{"compound": "Ag3Pd", "space_group": "Pm-3m", "method": "GGA-PBEsol", "longitudinal wave velocity of the polycrystalline aggregate [km/s]": 4.136, "transverse acoustic velocity vT in polycrystalline form [km/s]": 1.893, "Debye temperature from elastic wave velocities [K]": 251.9}
{"compound": "Si3C5", "space_group": "P-43m", "method": "LDA", "longitudinal wave velocity of the polycrystalline aggregate [km/s]": 12.95, "transverse acoustic velocity vT in polycrystalline form [km/s]": 8.233, "Debye temperature from elastic wave velocities [K]": 1298}
{"compound": "lithium molybdate", "space_group": "#227", "method": "PET-OMAD-S (machine-learned potential)", "longitudinal wave velocity of the polycrystalline aggregate [km/s]": 5.966, "transverse acoustic velocity vT in polycrystalline form [km/s]": 3.364, "Debye temperature from elastic wave velocities [K]": 507.9}
{"compound": "diamond cubic tin", "system": "+2.25% biaxial strain parallel to (110)", "expt.": "unstrained Sn (I41/amd): longitudinal speed of sound = 3380 m/s (293 K); unstrained Sn (gray, Fd-3m): Debye temperature = 210 K (calorimetric, low-temperature limit); unstrained Sn (β-Sn (white), I41/amd): transverse speed of sound = 1650 m/s (293 K)", "method": "GGA-PBEsol", "longitudinal wave velocity of the polycrystalline aggregate [km/s]": 3.415, "transverse acoustic velocity vT in polycrystalline form [km/s]": 1.945, "Debye temperature from elastic wave velocities [K]": 194.9}
{"compound": "rock-salt BaSe", "space_group": "Fm-3m", "method": "PET-OMAD-S (machine-learned potential)", "longitudinal wave velocity of the polycrystalline aggregate [km/s]": 3.617, "transverse acoustic velocity vT in polycrystalline form [km/s]": 2.012, "Debye temperature from elastic wave velocities [K]": 203.3}
{"compound": "antifluorite potassium telluride", "method": "GGA-PBEsol", "longitudinal wave velocity of the polycrystalline aggregate [km/s]": 3.030, "transverse acoustic velocity vT in polycrystalline form [km/s]": 1.648, "Debye temperature from elastic wave velocities [K]": 154.7}
{"compound": "ordered Cs0.5Rb0.5H", "space_group": "#123", "method": "GGA-PBEsol", "longitudinal wave velocity of the polycrystalline aggregate [km/s]": 2.631, "transverse acoustic velocity vT in polycrystalline form [km/s]": 1.595, "Debye temperature from elastic wave velocities [K]": 171.4}
{"compound": "rock-salt ZnO", "space_group": "Fm-3m", "expt.": "ZnO (P63mc): transverse speed of sound = 2.945 km/s (300 K), Debye temperature = 414 K (calorimetric, T→0 limit from published cryogenic heat capacities); ZnO (zincite, P63mc): longitudinal speed of sound = 6.4 km/s", "method": "PET-OMAD-S (machine-learned potential)", "longitudinal wave velocity of the polycrystalline aggregate [km/s]": 6.195, "transverse acoustic velocity vT in polycrystalline form [km/s]": 3.202, "Debye temperature from elastic wave velocities [K]": 500.2}
{"compound": "LiInSi", "space_group": "#216", "method": "PET-OMAD-S (machine-learned potential)", "longitudinal wave velocity of the polycrystalline aggregate [km/s]": 4.783, "transverse acoustic velocity vT in polycrystalline form [km/s]": 2.837, "Debye temperature from elastic wave velocities [K]": 345.0}
{"compound": "zinc selenide", "system": "at p = 1 GPa", "expt.": "ZnSe (F-43m) at ambient pressure: longitudinal speed of sound = 4.58 km/s, transverse speed of sound = 2.46 km/s, Debye temperature = 270 K (calorimetric, T to 0 limit, from fit to heat capacity data)", "method": "PET-OMAD-S (machine-learned potential)", "longitudinal wave velocity of the polycrystalline aggregate [km/s]": 4.370, "transverse acoustic velocity vT in polycrystalline form [km/s]": 2.258, "Debye temperature from elastic wave velocities [K]": 268.5}
{"compound": "pyrite-type osmium disulfide", "method": "PET-OMAD-S (machine-learned potential)", "longitudinal wave velocity of the polycrystalline aggregate [km/s]": 6.162, "transverse acoustic velocity vT in polycrystalline form [km/s]": 3.619, "Debye temperature from elastic wave velocities [K]": 488.3}
{"compound": "aluminum arsenide", "system": "-1.5% biaxial strain parallel to (001)", "expt.": "unstrained AlAs (F-43m): longitudinal speed of sound = 5.7 km/s (approximate, derived from GaAs/AlAs superlattice line frequencies with elastic model, along growth axis, Raman folded acoustic phonons), Debye temperature = 416 K (single crystal)", "method": "GGA-PBEsol", "longitudinal wave velocity of the polycrystalline aggregate [km/s]": 5.871, "transverse acoustic velocity vT in polycrystalline form [km/s]": 3.248, "Debye temperature from elastic wave velocities [K]": 381.8}
{"compound": "Na3OI", "space_group": "#221", "method": "MACE-MPA-0 (machine-learned potential)", "longitudinal wave velocity of the polycrystalline aggregate [km/s]": 4.608, "transverse acoustic velocity vT in polycrystalline form [km/s]": 2.843, "Debye temperature from elastic wave velocities [K]": 335.7}
{"compound": "AlCo2Ag", "space_group": "#123", "method": "GGA-PBEsol", "longitudinal wave velocity of the polycrystalline aggregate [km/s]": 5.623, "transverse acoustic velocity vT in polycrystalline form [km/s]": 2.853, "Debye temperature from elastic wave velocities [K]": 409.5}
{"compound": "antifluorite rubidium telluride", "space_group": "#225", "system": "uniaxial strain ε = -1% along [001]", "method": "GGA-PBEsol", "longitudinal wave velocity of the polycrystalline aggregate [km/s]": 2.490, "transverse acoustic velocity vT in polycrystalline form [km/s]": 1.309, "Debye temperature from elastic wave velocities [K]": 118.5}
{"compound": "gallium arsenide", "system": "at p = 2 GPa", "expt.": "GaAs (F-43m) at ambient pressure: longitudinal speed of sound = 5.15 km/s (acoustic velocity for backward Brillouin scattering), transverse speed of sound = 3.35 km/s (single crystal, 300 K, piezoelectrically active shear mode); GaAs (cubic, F-43m) at ambient pressure: Debye temperature = 344 K", "method": "PET-OMAD-S (machine-learned potential)", "longitudinal wave velocity of the polycrystalline aggregate [km/s]": 4.774, "transverse acoustic velocity vT in polycrystalline form [km/s]": 2.645, "Debye temperature from elastic wave velocities [K]": 312.8}